First-principles data

| Formula | Space group | System | Theory | Remark | Calculated Eg [eV] | experiment |
|---|---|---|---|---|---|---|
| wurtzite BP | P63mc | +3% uniaxial strain parallel to [0001] | DFT (LDA) | - | 0.9 | unstrained BP (zinc blende, F-43m): band gap = 2.0 eV |
| calcite-type ZnCO3 | - | - | GW (G0W0 from PBEsol) | - | 6.2 | - |
| body-centered cubic V | - | 16 GPa | revPBE | - | 0.0 | V (Im-3m) at ambient pressure: band gap = 0 eV (a metal, no gap) |
| PdAgSnSb | P3m1 | - | PW91 | - | 0.0 | - |
| rock-salt CaS | Fm-3m | - | DFT (r2SCAN) | - | 2.8 | band gap = 4.4 eV |
| wurtzite ZnO | - | (0001) biaxial strain, ε = +1% | GW (G0W0 from PBE) | - | 1.9 | unstrained ZnO (wurtzite, P63mc): band gap = 3.37 eV (bulk) |
| HfPtSi | F-43m | +2.4% biaxial strain parallel to (001), zero out-of-plane strain | HSE06@PBE | - | 1.3 | - |
| ordered Sc0.5Ga0.5N | R-3m | 4 GPa | DFT-PBEsol | - | 1.3 | - |
| InAl2As3 | P3m1 | - | hybrid DFT (HSE06) | - | 1.7 | - |
| Ruddlesden-Popper Ba2SnO4 | - | -0.8% uniaxial strain parallel to [001] | HSE06@PBE | - | 4.4 | - |
| InBN2 | P-4m2 | (001) biaxial strain, ε = -1% | GW (G0W0 from PBEsol) | - | 1.6 | - |
| BaBe2N2 | I4/mcm | - | HSE06@PBE | - | 2.5 | - |
| B2 CsCl | - | - | GW (G0W0 from PBE) | - | 7.9 | band gap = 8.3 eV |
| K2Sb2Al2O7 | P-3m1 | - | WC | - | 3.4 | - |
| rhombohedral GeSe | R3m | - | GW (G0W0 from PBE) | doubtful: the step to a band edge, which was taken from another method's bands, may not hold here | 0.2 | GeSe (orthorhombic, Pnma): band gap = 1.1 eV (indirect) |
| 2H-SiC | P63mc | (0001) biaxial strain, ε = -1.5% | GFN1-xTB (tight binding) | - | 2.5 | unstrained SiC (2H, P63mc): band gap = 3.3 eV |